DFT results

| crystal | symmetry | system | functional | remark | result | experimental value |
|---|---|---|---|---|---|---|
| C8H12S4 | #2 | - | r2SCAN+D3(BJ) | doubtful | effective mass of electrons 2.53 m₀ | - |
| Cd3Hg2Se5 | Imm2 | - | Stillinger-Weber (force field) | - | incompressibility 53 GPa | - |
| C3H5AuClN | #11 | - | r2SCANh | - | calculated band-gap energy 4.45 eV | - |
| HgAg2SiSe2Te2 | #6 | uniaxial [001] strain of -3.6% | MACE-MPA-0 (machine-learned potential) | - | strain-induced change in total energy 3.807 meV atom⁻¹; longitudinal stress in uniaxial tension (+) or compression (−) -1.069 GPa | - |
| tetragonal calcium titanate perovskite | - | +1.5% shear, axes [100] and [001] | SCAN+rVV10 | - | calculated band-gap energy 2.74 eV | unstrained CaTiO3 (Pnma): band gap = 3.4 eV (single crystal) |
| CuScTe2 (copper scandium telluride) | #115 | - | HSE06+D3(BJ) | doubtful: it includes the strain energy of another functional's geometry | ΔHf -0.79 eV atom⁻¹ | - |
| Hf4Co2Cu intermetallic | #166 | - | hybrid DFT (HSE06) | - | calculated band-gap energy 0.00 eV | - |
| Rh4Ni intermetallic | #166 | - | DFT (r2SCAN) | - | net magnetization 0.25 μ_B/atom | - |